First-principles data

Crystal, Space group, System, experimental value, Theory, Remark, Result
AgGaGeS4, I-4, substitutional aluminum impurity at the germanium site, -, r2SCAN with HSE06 band edges, further charges may be stable, number of unpaired electrons in the 0 charge state 1; number of unpaired electrons in the -1 charge state 0.00
Sc2NiCuGa4, Amm2, "(102)-oriented surface, terminated by half a layer of Sc over Ga", -, DFT (r2SCAN), -, vacuum work function 4.19 eV
cotunnite-type CaF2, -, substitutional sodium impurity at the calcium site, -, DD-RSH-CAM, further charges may be stable, (+1/0) defect level above the top of the valence band 1.48 eV; (+1/0) defect level below the bottom of the conduction band 12.14 eV; (0/−1) defect level above the top of the valence band 3.61 eV; (0/−1) defect level below the bottom of the conduction band 10.01 eV
tetragonal SiS2, -, substitutional cobalt impurity at the silicon site, -, r2SCAN with HSE06 band edges, -, full width at half maximum of the emission band at 300 K for hole capture at charge -2 0.33 eV
MgCd4Te5, I-4m2, "antisite cadmium on the magnesium sublattice, in the growth that favours it most", -, r2SCAN+rVV10 with HSE06 band edges, -, defect formation energy at mid-gap 0.00 eV
NiSnTeO6, P-31c, "(10-10)-oriented surface, terminated by NiO2 (out of NiTeO4) over TeO2 (out of NiTeO4) and Sn2O4", -, r2SCAN+U, -, change in distance of the outermost O atoms from the slab midplane on relaxation -0.06 angstrom; change in distance of the outermost Ni atoms from the slab midplane on relaxation -0.16 angstrom
Y4Al2O9, P21/c, "(20-1)-oriented surface, terminated by Y4Al2O9 over Y4Al2O9", -, DFT (r2SCAN), -, change in distance of the outermost Y atoms from the slab midplane on relaxation -0.19 angstrom
Si2Se, Cmcm, "substitutional nitrogen impurity at the selenium site, in the growth that favours it most", -, r2SCAN+rVV10 with HSE06 band edges, -, defect formation energy at mid-gap 2.47 eV
SrTa2V2O11, Cm, "(001)-oriented surface, terminated by half a layer of SrO2 over V, from the bulk band edges", -, hybrid DFT (HSE06), -, ionization potential (IP) 6.77 eV
Sr2Pt2Cd, Immm, "(011) surface, ending in half a plane of Cd over Pt", -, DFT (r2SCAN), -, isotropic surface stress f (tensile positive) 0.6 N/m
Ta2B, I4/mcm, "neutral tantalum vacancy defect, Ta-rich", -, DFT (r2SCAN), "Another defect let the crystal relax to a form that is 9 meV per atom lower, so the crystal may be unstable, though in a metal so small a gain may come from the sampling of k-points", formation energy before geometry optimization 4.91 eV; change in total magnetic moment 0.0 μB
cassiterite (SnO2), -, "lithium interstitial, in the growth that favours it most", -, r2SCAN with HSE06 band edges, -, defect formation energy at the valence band maximum (q = +1) -2.37 eV; defect formation energy at the valence band maximum (q = 0) 0.44 eV
β-SrCN2, R-3m, "hydrogen interstitial, in the growth that favours it most", -, r2SCAN with HSE06 band edges, -, defect formation energy at mid-gap 1.80 eV
TiW3, Fm-3m, dilute Si solute, -, DFT (r2SCAN), it replaces W, ΔH_soln (at solute saturation) 1.38 eV; solute relaxation volume -2.3 Å³ per solute atom
BeGeP2, I-42d, "Al on Ge's site, in the growth that favours it most", -, r2SCAN with HSE06 band edges, -, defect formation energy at the valence band maximum (q = 0) 0.93 eV; defect formation energy at the valence band maximum (q = -1) 0.99 eV
LiGaSi2O6 clinopyroxene, C2/c, "gallium vacancy defect, in the growth that favours it most", -, r2SCAN with HSE06 band edges, "The perfect crystal gains by a distortion that a defect or a carrier set off in another calculation, so it is probably unstable at 0 K, and these numbers are for the undistorted form", defect formation energy at the valence band maximum (q = +1) 4.50 eV; defect formation energy at the valence band maximum (q = 0) 6.39 eV; defect formation energy at the valence band maximum (q = -1) 8.50 eV; defect formation energy at the valence band maximum (q = -2) 10.12 eV; defect formation energy at the valence band maximum (q = -3) 13.70 eV
ScAlO3 perovskite, Pnma, -, "volume 9.30 Å³/atom (293 K, diffraction)", DFT (r2SCAN), -, volume 9.3 Å^3/atom
Ti3W, P21/m, "(001)-oriented surface, terminated by Ti over Ti and TiW", -, DFT (r2SCAN), -, change in distance of the outermost Ti atoms from the slab midplane on relaxation -0.15 angstrom
La3CoAlS7, P63, "(10-10)-oriented surface, terminated by half a layer of Co over S, from the bulk band edges", -, hybrid DFT (HSE06), -, ionization potential (IP) 6.10 eV
La2Zn2O5, Pnma, hydrogen interstitial, -, r2SCAN with HSE06 band edges, -, (+1/−1) defect level above the top of the valence band 1.86 eV; (+1/−1) defect level below the bottom of the conduction band 1.53 eV
C24H32CuN4O6, P-1, "(111)-oriented surface, terminated by H over half a layer of H, C (out of CH), C (out of CH), H, half a layer of C, C, H, H (out of CH), H (out of CH), C, CO, half a layer of H and C2H3ON, from the bulk band edges", -, r2SCAN+rVV10, -, ionization potential (IP) 5.42 eV
barytocalcite BaCa(CO3)2, -, "antisite calcium on the barium sublattice, in the growth that favours it most", -, r2SCAN with HSE06 band edges, -, defect formation energy at mid-gap 0.51 eV
double perovskite Sr2NiTeO6, C2/m, "(001) surface, ending in half a plane of Ni over O", -, r2SCAN+U, -, change in distance of the outermost Ni atoms from the slab midplane on relaxation -0.57 angstrom
TbCuS2, P21/c, "(010)-oriented surface, terminated by Tb over S, from the bulk band edges", -, DFT (r2SCAN), 4f levels left out, ionization potential (IP) 3.63 eV